Calculated properties

KDy(C2O4)(SO4)·H2O (space group P2_1/c, No. 14) | DFT-HSE06 (remark: 4f levels left out) | calculated minimum direct band gap: 5.06 eV
thallium mercury uranium fluoride TlHg2UF6 (space group Fm-3m, No. 225) | DFT-HSE06 | calculated minimum direct band gap: 2.83 eV
cesium platinum antimonide Cs2PtSb2 (space group Cmcm, No. 63) | DFT-HSE06 | calculated minimum direct band gap: 1.43 eV | bandgap calculated with spin–orbit coupling (SOC): 1.20 eV | calculated direct gap Eg,dir with spin-orbit coupling included: 1.33 eV
bismuth indium selenide Bi3InSe6 (space group P2_1/m, No. 11) | DFT-HSE06 | calculated minimum direct band gap: 1.26 eV | bandgap calculated with spin–orbit coupling (SOC): 0.75 eV | calculated direct gap Eg,dir with spin-orbit coupling included: 0.84 eV; vs measured: Bi1.5In0.5Se3 (alloy, R-3m): band gap 0.6 eV (film, optical)
K2NaPuBr6 (space group P21/c) | r2SCAN+rVV10 | calculated minimum direct band gap: 1.10 eV | bandgap calculated with spin–orbit coupling (SOC): 0.87 eV
LaCeO2Se (space group P3m1, No. 156) | DFT-HSE06 | calculated minimum direct band gap: 2.73 eV
LaGaGe2O7 (space group P2_1/c, No. 14) | DFT-HSE06 | calculated minimum direct band gap: 5.13 eV | bandgap calculated with spin–orbit coupling (SOC): 4.95 eV
CsGeH (space group P21/m) | DFT-HSE06 | calculated minimum direct band gap: 1.42 eV | bandgap calculated with spin–orbit coupling (SOC): 0.97 eV
CaAcAlS4 (space group P21/m) | DFT-HSE06 | calculated minimum direct band gap: 3.02 eV | bandgap calculated with spin–orbit coupling (SOC): 2.78 eV | calculated direct gap Eg,dir with spin-orbit coupling included: 3.03 eV
Cu3Co(OH)6Cl2 (space group P2_1, No. 4) | DFT-HSE06 | calculated minimum direct band gap: 3.53 eV
intermetallic CsRb2Bi (space group Fm-3m, No. 225) | DFT-HSE06 | calculated minimum direct band gap: 1.04 eV | bandgap calculated with spin–orbit coupling (SOC): 0.48 eV | calculated direct gap Eg,dir with spin-orbit coupling included: 0.57 eV
francium gallium selenide FrGaSe2 (space group C2/c, No. 15) | DFT-HSE06 | calculated minimum direct band gap: 3.41 eV | bandgap calculated with spin–orbit coupling (SOC): 3.32 eV | calculated direct gap Eg,dir with spin-orbit coupling included: 3.32 eV
K2Cu5(OH)4Cl8·2H2O (space group Pc, No. 7) | DFT-HSE06 | calculated minimum direct band gap: 2.99 eV
Ir2Se2BrCl (space group Pmm2, No. 25) | DFT-HSE06 | calculated minimum direct band gap: 0.69 eV | bandgap calculated with spin–orbit coupling (SOC): 0.86 eV | calculated direct gap Eg,dir with spin-orbit coupling included: 0.86 eV
SrBO2(OH) (space group P2_1/c, No. 14) | DFT-HSE06 | calculated minimum direct band gap: 6.23 eV | bandgap calculated with spin–orbit coupling (SOC): 6.23 eV
gallium phosphate (space group Cc, No. 9) | DFT-HSE06 | calculated minimum direct band gap: 6.75 eV | bandgap calculated with spin–orbit coupling (SOC): 6.57 eV; vs measured: GaPO4 (P3121): band gap 7.1 eV
C8H22N8NiO10 (space group P-1, No. 2) | DFT-HSE06 | calculated minimum direct band gap: 6.14 eV
RbAuPo (space group Pmma, No. 51) | DFT-HSE06 | calculated minimum direct band gap: 1.39 eV | bandgap calculated with spin–orbit coupling (SOC): 0.93 eV | calculated direct gap Eg,dir with spin-orbit coupling included: 1.08 eV
Cs4SbBr (space group C2/c, No. 15) | r2SCAN+rVV10 | calculated minimum direct band gap: 0.64 eV | bandgap calculated with spin–orbit coupling (SOC): 0.46 eV
IrBr2Cl (space group C2/m, No. 12) | DFT-HSE06 | calculated minimum direct band gap: 3.02 eV | bandgap calculated with spin–orbit coupling (SOC): 2.91 eV | calculated direct gap Eg,dir with spin-orbit coupling included: 2.97 eV
silver scandium sulfide AgScS2 (space group P-3m1, No. 164) | DFT-HSE06 | calculated minimum direct band gap: 2.34 eV | bandgap calculated with spin–orbit coupling (SOC): 1.91 eV
Sr2Ga2SiO7 (space group P21) | DFT-HSE06 | calculated minimum direct band gap: 5.42 eV | bandgap calculated with spin–orbit coupling (SOC): 5.28 eV
bismuth indium fluoride BiInF6 (space group R-3, No. 148) | DFT-HSE06 | calculated minimum direct band gap: 6.14 eV | bandgap calculated with spin–orbit coupling (SOC): 5.26 eV | calculated direct gap Eg,dir with spin-orbit coupling included: 5.68 eV
thallium neptunium zirconium sulfide Tl3Np3ZrS8 (space group R-3m, No. 166) | DFT-HSE06 | calculated minimum direct band gap: 0.88 eV
cesium rubidium gold iodide CsRbAuI (space group R3m, No. 160) | DFT-HSE06 | calculated minimum direct band gap: 3.64 eV | bandgap calculated with spin–orbit coupling (SOC): 3.38 eV | calculated direct gap Eg,dir with spin-orbit coupling included: 3.60 eV
CsC2O2 (space group C2/m, No. 12) | DFT-HSE06 | calculated minimum direct band gap: 4.32 eV | bandgap calculated with spin–orbit coupling (SOC): 4.21 eV
VTeI (space group P2_1/m, No. 11) | DFT-HSE06 | calculated minimum direct band gap: 1.08 eV
KCuI2Br6 (space group P-1) | DFT-HSE06 | calculated minimum direct band gap: 0.70 eV | bandgap calculated with spin–orbit coupling (SOC): 0.39 eV | calculated direct gap Eg,dir with spin-orbit coupling included: 0.61 eV
strontium neptunium titanium oxide SrNpTiO6 (space group P-31c, No. 163) | DFT-HSE06 | calculated minimum direct band gap: 3.78 eV
mercury manganese oxide HgMn3O7 (space group R-3, No. 148) | DFT-HSE06 | calculated minimum direct band gap: 2.95 eV | bandgap calculated with spin–orbit coupling (SOC): 2.91 eV
C13H9CoN5O5 (space group C2/c) | DFT-HSE06 | calculated minimum direct band gap: 3.95 eV
K2BiPuS4 (space group P2/m) | DFT-HSE06 | calculated minimum direct band gap: 2.52 eV